Simulation summary

compound & symmetry & system & functional & volume [Å³/atom] & measured \\
\hline
MnNi$_{16}$O$_{48}$Sn$_{15}$ & No. 146 & - & r²SCAN+U & 11.1 & - \\
Os$_{2}$ScZr & No. 225 & - & r2SCAN & 16.9 & - \\
Bi2Au4O5 & Pnna & - & HSE06 & 17.4 & - \\
Ag$_{7}$Au$_{8}$CuF$_{32}$ & No. 97 & - & PBE0 & 15.5 & - \\
Al$_{3}$Co$_{4}$Ge & No. 166 & - & r2SCAN & 11.5 & - \\
Mn₃O₅(OH) & Cm & - & r2SCAN & 9.1 & - \\
C$_{4}$Ti$_{3}$V & No. 166 & - & r2SCAN & 9.8 & - \\
CuMnO$_{6}$Sm$_{2}$ & No. 14 & - & HSE06 & 11.3 & - \\
AuZn$_{4}$Zr & No. 119 & - & r2SCAN & 15.9 & - \\
Ba$_{3}$O$_{9}$Ti$_{4}$ & No. 5 & - & r²SCAN+U & 13.5 & - \\
OSn & No. 225 & no spin & r2SCAN & 16.4 & OSn (P4/nmm): volume = 18.13 Å³/atom (296 K, diffraction) \\
As$_{4}$Ni$_{3}$Th$_{3}$ & No. 220 & - & r2SCAN & 19.4 & - \\